Formula  Space group  Theory  Atomic volume [A^3/atom]  lab value
CrOCl  No. 59  vdW-DF3-opt2  15.6  -
NaBO2  No. 167  PET-OMATPES (a learned potential that was trained on r2SCAN), at its own relaxed structure and not DFT's  10.7  volume = 11.08 Å³/atom (diffraction)
NiLuSi3  No. 65  r2SCAN meta-GGA  15.7  -
Al2NiY  No. 63  revPBE+D3  17.0  -
α-Sm  R-3m  PBE0  35.5  volume = 33.12 Å³/atom (diffraction)
HgCr2Se4  Fd-3m  DFT-LDA  21.1  -
Th7Rh3  P63mc  DFT-LDA  25.6  volume = 27.40 Å³/atom (diffraction)
AlCl3  No. 12  vdW-DF3-opt2  21.9  volume = 22.09 Å³/atom (diffraction)
beta-CdTeO3  -  DFT (PBE)  15.8  volume = 14.95 Å³/atom (293 K, diffraction)
akimotoite (MgSiO3)  R-3  vdW-DF2  9.3  volume = 8.75 Å³/atom (diffraction)
MgEu9B20O41S2  No. 176  PBE+D3  10.2  -
antifluorite Be2B  No. 225  LAK  8.0  volume = 8.49 Å³/atom (diffraction)
Zn2In2S5  R3m  revPBE  23.7  volume = 22.00 Å³/atom (diffraction)
ThOTe  P4/nmm  HSEsol  21.0  volume = 21.47 Å³/atom (diffraction)
Cr23C6  No. 225  HSE06+D3  11.5  volume = 10.41 Å³/atom (diffraction)
SiI4  No. 205  MACE-MPA-0 (a learned potential that was trained on PBE), at its own relaxed structure and not DFT's  54.6  volume = 42.98 Å³/atom (diffraction)